First-principles data

## LaCoSi (P4/nmm), (100) surface, 4.0 Å film
DFT-r2SCAN results
electron affinity (EA): 2.62 eV

## cesium iodide (CsI), slab cut parallel to the (110) plane, ~10 Å thick
DFT-PBEsol results
ionization potential: 4.97 eV

## BN (P-6m2), sheet, 4 layers
non-SCC DFTB+LJ (tight binding) results
harmonic mean of the directional hole effective masses: 0.654 m_0

## Mn2Fe2Co (C2/m), (100) surface, 5.7 Å film
RPBE results
WF: 3.56 eV

## NiWO4 (P2/c), (001) surface, 7.4 Å film
DFT-HSE06 results
calculated energy gap: 3.21 eV
expt.: NiWO4 (P2/c): optical gap = 3.0 eV (from a Tauc plot that assumes an indirect gap, at room temperature, by optical absorption, on a platelet of compacted powder)

## tungsten phosphide (WP) (P-6m2), (11-20) surface, t_film = 11.3 Å
PET-OMAD-S (machine-learned potential) results
surface energy σ: 2.47 J/m2

## Al3GaO6 (R3), substitutional Hg on the Ga site, sublattice concentration 1/4
PET-OMat-S (machine-learned potential) results
substitution energy: 6.06 eV

## GeSi3 (Pmn21), (010) surface, H-capped slab of thickness 7.8 Å
DFT-PBEsol results
surface energy referenced to the bulk and molecular H2: 0.243 J/m2

## InGa3Al4N8 (Pm), neutral Ga-on-Al antisite (site 1 of 4), 32-atom cell
HSE06@PBE results
calculated widest DOS gap near the Fermi level EF: 3.412 eV
calculated electronic gap between occupied and empty levels: 3.412 eV

## NaTl-type LiCd (Fd-3m)
DFT-PBEsol results
heat of formation: -0.27 eV/atom

## ScSbSe2Te (R3m)
PBE+D3(BJ) results
me*: 0.55 m_0

## Hf2S3Se (P3m1), substitutional P on the S site (site 1 of 3), sublattice concentration 1/12
DFT-HSE06 results
calculated widest DOS gap near the Fermi level EF: 0.823 eV
calculated electronic gap between occupied and empty levels: 0.000 eV

## Ag2BaAs2 (I4/mmm), neutral vacant Ba site, supercell size: 25 atoms
r2SCAN+SOC results
density of states within about 0.4 eV of the Fermi energy: 0.233 states/eV per atom

## FeSe, (10-10) film, about 10 Å thick, with S for the outermost Se
DFT-PBEsol results
mean nearest-neighbour distance: 2.407 Å
thickness between the outermost atoms: 8.274 Å
nearest-neighbour distance from a substitution site to the rest of the slab: 2.392 Å

## TaMoS4 (P-6m2), V substituting for Mo, under -1.2% of biaxial strain in the (0001) plane, 1 in 4
PBE+D3(BJ) results
remark: doubtful
density of states within about 0.4 eV of the Fermi energy: 0.455 states/eV per atom

## AlB3P4 (C2/m), two-dimensional structure, 2L
DFT-r2SCAN results
ionization potential: 5.33 eV

## TiHf2S6 (C2/m)
PBE+D3(BJ) results
length of lattice vector a: 12.92 Å
unit-cell parameter b: 3.531 Å
lattice constant c: 8.346 Å
density: 5.391 g/cm³
mean nearest-neighbour distance: 2.472 Å
β (conventional cell): 104.8 degrees

## Al4Ba (I4/mmm), (100) surface, t_film = 13.6 Å
DFT-r2SCAN results
calculated energy gap: 0.00 eV

## Ge3Si3N8 (P-6), neutral vacant N site (next to 2 Ge and 1 Si), 28-atom supercell, referenced to the pure elements
PET-OMat-S (machine-learned potential) results
defect formation enthalpy ΔHf: 2.78 eV

## layered lithium cobalt oxide (R-3m), substitutional Ca on the Li site, sublattice concentration 1/7
WC results
remark: doubtful: the moment doesn't fit the electron count, so bands are partly filled on this k-mesh
net spin magnetic moment per cell: 0.871 Bohr magnetons
largest on-site spin moment: 0.129 Bohr magnetons

## Be2Ge2AsP3 (Pm)
PET-OMat-S (machine-learned potential) results
shear modulus (VRH average): 53.09 GPa
VRH Young's modulus: 128.5 GPa
ω_max(Γ) of the simulation cell: 568.0 cm-1
ΔE_mix vs. R3m BeGeAs2 and R3m BeGeP2: 2.658 meV atom⁻¹

## HfSSe (P-3m1), substitutional P on the S site, 12.5% P-doped
r2SCAN+D3(BJ) results
remark: doubtful
net spin magnetic moment per cell: 0.071 Bohr magnetons
largest on-site spin moment: 0.016 Bohr magnetons

## SnScSe2I (I-4m2)
DFT-HSE06 results
calculated energy gap: 1.07 eV

## yttrium dodecaboride (YB12) (Fm-3m), (001) surface, t_film = 3.7 Å
PET-OMat-S (machine-learned potential) results
surface energy σ: 3.15 J/m2

## 3R-tantalum carbosulfide, substitutional I on the S site, sublattice concentration 1/14
PET-OMat-S (machine-learned potential) results
remark: doubtful: it includes the strain energy of another functional's geometry
substitution energy: 0.88 eV

## silicon carbide (SiC) (R-3m), substitutional Ga on the Si site, 3.85% Ga-doped
GFN1-xTB (tight binding) results
calculated widest DOS gap near the Fermi level EF: 0.822 eV
calculated electronic gap between occupied and empty levels: 0.000 eV
expt.: undoped SiC (phase not stated): band gap = 2.86 eV (indirect)

## Hg2CdTe3 (C2), substitutional Ga on the Hg site, sublattice concentration 1/8
rSCAN results
calculated electronic gap between occupied and empty levels: 0.000 eV

## Al8Co3 (C2/m), (100) surface, t_film = 12.1 Å
DFT-PBE results
WF: 4.16 eV

## Mo2WTe6 (P3m1), substitutional Re on the Mo site (site 2 of 2), sublattice concentration 1/8
rev-vdW-DF2 results
length of lattice vector a: 3.539 Å
average distance from the dopant site to its 6 nearest neighbors: 2.702 Å
per-atom volume change ΔV/V0: -0.104 %

## GaAg2Li (Fm-3m), neutral antisite Li on the Ga sublattice, 32-atom supercell, referenced to the pure elements
PET-MAD-S 1.6 (machine-learned potential) results
defect formation enthalpy ΔHf: 0.12 eV

## Li3Cl2I (I4/mmm), (110) surface, 13.7 Å film
PBE0@PBE results
calculated energy gap: 6.36 eV

## MoP (P3m1), neutral P-on-Mo antisite, under +2.4% of biaxial strain in the (0001) plane, 36-atom cell
DFT-PBEsol results
density of states within about 0.4 eV of the Fermi energy: 0.448 states/eV per atom